formula; symmetry; case; observed; functional; remark; result
NaCrP2S6; Fdd2; -; -; r²SCAN; -; "mass density 2.32 g/cm^3; cohesive energy 3.64 eV/atom"
Re3Tc5OsGe; Pm; -; -; r²SCAN; -; bulk modulus 332 GPa
Bi2IrO6; Pbca; -; -; r²SCAN+rVV10; the magnetic order is undecided; total magnetic moment per atom 0.13 μB per atom
YAl3N4; Cm; -; -; HSE06; -; "computed smallest direct band-gap energy E_g,dir 4.28 eV; computed fundamental gap including spin–orbit effects 3.70 eV"
TiO2; P42/nnm; -; -; r²SCAN; -; total magnetic moment per atom 0.00 μB per atom
CuMg3SbF5; Amm2; -; -; r²SCAN+rVV10; -; formation energy from the elements -2.65 eV/atom
Z-phase CrTaN; P4/nmm; -; -; r²SCAN; -; bulk modulus 268 GPa
InNbWN4; Cm; -; -; r²SCAN; -; "mass density 8.49 g/cm^3; energy above the lowest-energy combination of other phases 127 meV/atom; cohesive energy 5.65 eV/atom"
Mn3TiN3; Cmc21; -; -; r²SCAN; -; mean atomic volume 10.8 A^3/atom
NbOF; P-1; -; -; r²SCAN; -; mean atomic volume 13.7 A^3/atom
Y2ScFe6Os3B6; R-3m; -; -; r²SCAN; -; "mass density 9.18 g/cm^3; energy above the lowest-energy combination of other phases 102 meV/atom; cohesive energy 5.99 eV/atom; total density of states (TDOS) at E_F 0.35 per eV per atom"
VPO4·2H2O; P21/c; -; -; r²SCAN+U; -; computed band-gap energy 1.44 eV
Li3MgFe4As4; Pmm2; -; -; r²SCAN; -; total magnetic moment per atom 0.00 μB per atom
Cs3Tl2Sn4; Immm; -; -; HSE06; -; computed band-gap energy 1.18 eV
Zr3NbMo4N8; Pm; -; -; r²SCAN; -; "shear modulus G 168.7 GPa; elastic modulus (E) 427 GPa"
VS; P63/mmc; -; formation enthalpy = -0.974 eV/atom (B8, 298 K); r²SCAN; -; formation energy from the elements -1.33 eV/atom
Fe2Rh2H; Cmce; (001) surface; -; r²SCAN; -; work function Φ 4.74 eV
BiPtO4; Pbcn; -; -; r²SCAN+rVV10; -; formation energy from the elements -0.92 eV/atom
Nb3Ag5; P21/m; -; -; r²SCAN; -; mean atomic volume 17.6 A^3/atom
rutile-type PdF2; -; -; volume = 13.87 Å³/atom (diffraction); r²SCAN; -; mean atomic volume 14.0 A^3/atom
Eu3Cu2Se4; C2/c; -; -; r²SCAN; -; "mass density 6.78 g/cm^3; energy above the lowest-energy combination of other phases 100 meV/atom; cohesive energy 4.25 eV/atom"
beta-TeO2; Pbca; -; volume = 15.36 Å³/atom (diffraction); r²SCAN+D4; -; mean atomic volume 15.4 A^3/atom
Ni2NbSi; P63/mmc; -; -; r²SCAN; -; mean atomic volume 12.8 A^3/atom
L12 Ni3Ge; -; (221) surface; -; r²SCAN; -; γ_surf 2.04 J m-2